Calculated properties

* Ag$_{4}$AuPdLa$_{2}$ in #1, P1 atomic arrangement with 33% mixed pairs: HSE06 calculated E$_{gap}$ 0.00 eV
* InSbS$_{2}$ in #12: sX-LDA calculated E$_{gap}$ 0.63 eV
* InAl5As5Sb in Cm: LDA calculated E$_{gap}$ 0.78 eV
* ZnPb$_{2}$MgTe$_{4}$ in #25, in the MgCd$_{2}$ZnTe$_{4}$ lattice: HSE06 (remark: doubtful: the cells may differ in a second way, such as a distortion that only some of them made, so their differences needn't come from the stated change) calculated E$_{gap}$ 0.45 eV
* Fe$_{3}$YSr$_{2}$O$_{9}$ in #164: HSE06 calculated E$_{gap}$ 0.00 eV
* IrSr$_{6}$O in #162, +1.6% uniaxial deformation along [0001], cell otherwise fixed: vdW-DF3-opt2 calculated E$_{gap}$ 0.00 eV
* C$_{4}$F$_{6}$ in #166, 4.5 GPa: r2SCANh calculated E$_{gap}$ 7.11 eV
* Mg3Nb6O11 in P-3m1, +1.5% biaxial strain in the (10-10) plane: WC (remark: doubtful: the gap is so narrow that the bands may be crossed or inverted) calculated E$_{gap}$ 0.07 eV
* C$_{6}$F$_{8}$O$_{4}$ in #2, 3 GPa: HSE06+D3(BJ) calculated E$_{gap}$ 4.37 eV
* RhSeSO$_{8}$ in #8, 2 GPa: rev-vdW-DF2 calculated E$_{gap}$ 0.00 eV
* Hf$_{3}$Sr$_{4}$O$_{10}$ in #139, 5 GPa: B3LYP calculated E$_{gap}$ 5.65 eV
* orthorhombic bismuth selenide in #62, sheared by +0.75% between the [010] and [001] axes: PBE0-1/3 calculated E$_{gap}$ 2.63 eV; vs experiment: unstrained Bi2Se3 (tetradymite, R-3m): band gap = 0.27 eV (298 K)
* CrRb$_{3}$O$_{4}$ in #121, in the K$_{3}$CrO$_{4}$ lattice: HSE06 calculated E$_{gap}$ 2.53 eV
* C$_{5}$H$_{16}$N$_{2}$O$_{10}$P$_{2}$ in #2, 0.5 GPa: rVV10 calculated E$_{gap}$ 4.28 eV
* Mg$_{2}$Sr$_{3}$P$_{4}$ in #12, (100) biaxial strain, ε = -1%: r2SCAN0 (remark: doubtful) calculated E$_{gap}$ 1.33 eV
* AuCuRb$_{2}$C$_{4}$ in #123: HSE06 calculated E$_{gap}$ 2.95 eV
* SnK$_{2}$As$_{2}$ in #72: HSE06 calculated E$_{gap}$ 1.64 eV
* sinoite (disilicon dinitride oxide): evGW@r2SCAN calculated E$_{gap}$ 7.75 eV
* ZnHg$_{2}$Te$_{3}$ in #164: LAK calculated E$_{gap}$ 0.00 eV
* plattnerite (lead dioxide), sheared by +4.5% between the [001] and [110] axes: MS1 calculated E$_{gap}$ 0.00 eV; vs experiment: unstrained PbO2 (β, P42/mnm): optical gap = 1.7 eV
* Ga$_{3}$NSb$_{2}$ in #156: PBEsol calculated E$_{gap}$ 0.00 eV
* manganese orthotellurate in #148: PBEsol+DMFT calculated E$_{gap}$ 2.77 eV; vs experiment: optical gap = 2.6 eV (from a plot for an indirect gap, at room temperature, by diffuse reflectance, on a powder)
* Hf4GaC2Te in P-6m2: PBEsol calculated E$_{gap}$ 0.00 eV
* SnMg$_{3}$Se$_{4}$ in #121: EV93 calculated E$_{gap}$ 1.55 eV
* C5H4N2O3S2 in P-1, at 1 GPa: HSE06+D3(BJ) calculated E$_{gap}$ 2.98 eV
* Mn2Cl2BrI in Cm, spins up-up-down: HSE06 calculated E$_{gap}$ 3.27 eV
* Os$_{2}$Y$_{2}$CGe$_{2}$ in #12, in the Y$_{2}$Fe$_{2}$CGe$_{2}$ lattice: PBEsol calculated E$_{gap}$ 0.00 eV
* AgAlHBr3 in P1: DD-r2SCANH calculated E$_{gap}$ 6.66 eV
* Pb$_{4}$HgS$_{3}$Se$_{2}$ in #139: LDA (remark: doubtful: the gap is so narrow that the bands may be crossed or inverted) calculated E$_{gap}$ 0.02 eV
* Ta2NbW5 in Fmm2: HSE06 calculated E$_{gap}$ 0.00 eV
* Cs3NaTe4 in Immm, -0.8% uniaxial strain along [001]: LDA calculated E$_{gap}$ 0.16 eV
* In2Al4As5Sb in P3m1, -0.5% biaxial strain in the (0001) plane: HSE06 calculated E$_{gap}$ 1.16 eV